bond-order (force field) gives trigonal Cd₂ZnTe₃ (P3m1) a volume of 31.8 Å³/atom.
optB88-vdW predicts that a neutral silver vacancy defect in rhombohedral AgCu₃O₂ (R3̄m) (supercell size: 24 atoms, reference: pure elements) (remark: doubtful: it includes the strain energy of another functional's geometry) has a formation energy of 0.63 eV.
DFT-PBEsol predicts that Nb substituting for Ta in Ta3Pb (Pm-3n) (1 in 24) has a lattice constant a of 5.309 Å, a mean distance from the doped site to its 14 nearest neighbours of 3.088 Å and a change in volume per atom of 0.011 %.
DFT-PBE gives the (001) surface of Ca2VN3 (C2/c) (5.7 Å film) a computed smallest direct gap of 1.567 eV.
HSE06@PBE predicts that CdZnCl4 (C2/m) has a computed band gap of 4.96 eV.
DFT-PBEsol predicts that a neutral nitrogen vacancy defect in WC-type TaN (36-atom supercell, N-rich conditions) has a formation energy of 5.21 eV.
Measurements on the (100) surface of Ga2O3 (C2/m) find an electron affinity of 4 eV (single crystal, (100) face, photoemission spectroscopy). DFT-PBE predicts that the (100) β-Ga₂O₃ surface (6.0 Å thin film) has an electron affinity of 4.76 eV.
hybrid DFT (HSE06) gives a sheet of As₂Se₃ a computed band gap of 2.58 eV.
DFT (r2SCAN) gives the (100) monoclinic ReGe₂ surface (C2/m) (16.0 Å thin film) a surface energy of 1.70 J/m2.
DFT-PBE gives a sheet of YCl a work function of 4.70 eV.
DFT (r2SCAN) predicts that a neutral aluminum vacancy defect (next to 8 Al, 2 Nb and 2 W) in tetragonal NbWAl₆ (P4/mmm) (32-site supercell) has a density of states within about 0.4 eV of the Fermi level of 0.213 states/eV per atom.
DFT (LDA) predicts that a neutral scandium vacancy defect (site 2 of 3) in monoclinic ordered Sc₀.₇₅Al₀.₂₅N (C2/m) (supercell size: 48 atoms, reference: pure elements) (remark: doubtful: it includes the strain energy of another functional's geometry) has a formation energy of 9.89 eV.
DFT (LDA) predicts that a neutral germanium vacancy defect in rutile GeO₂ (24-site supercell) (remark: doubtful: the moment doesn't fit the electron count, so bands are partly filled on this k-mesh) has a net spin moment of the cell of 3.656 μB and a largest spin moment on one atom of 0.358 μB.
DFT-PBEsol predicts that a neutral aluminum vacancy defect (4-fold site) in sillimanite (Al₂SiO₅) (32-site supercell) has a mean outward shift of the defect site's first shell of neighbours of 0.103 Å and a largest shift of a host atom of 0.286 Å.
MS2 gives cubic Ni₃RuSi₈ (Pm3̄m) a density of states within about 0.4 eV of the Fermi level of 0.202 states/eV per atom.
PBE+D3(BJ) predicts that a sheet of rhombohedral MgIn₂Se₄ (R3̄m) (layer count 2) has an ionization energy of 5.45 eV.